We ran HSE06 on pyrite-type CdS2 (Pa-3) and found that its volume is 21 Å³ per atom.
We ran PBEsol on ZrCuP (Pnma) and found that its volume is 14 Å³ per atom.
When AcSbSe (P4/nmm) is calculated with r2SCAN, the volume is 31 Å³ per atom.
We ran HSE06 on Ba4SnS5 (I4/mmm) and found that its volume is 31 Å³ per atom.
When FrUTaO6 (P41) is calculated with r2SCAN, the volume is 18 Å³ per atom.
When KCuThS3 (Cmcm) is calculated with r2SCAN, the volume is 25 Å³ per atom.
In the lab, Li2ZnGeSe4 (Pc) shows a volume of 23.15 Å³/atom (296 K, diffraction). When wurtz-kesterite Li2ZnGeSe4 is calculated with r²SCAN+rVV10, the volume is 23 Å³ per atom.
When Na14F13 (Fm-3m) is calculated with r2SCAN, the volume is 13 Å³ per atom.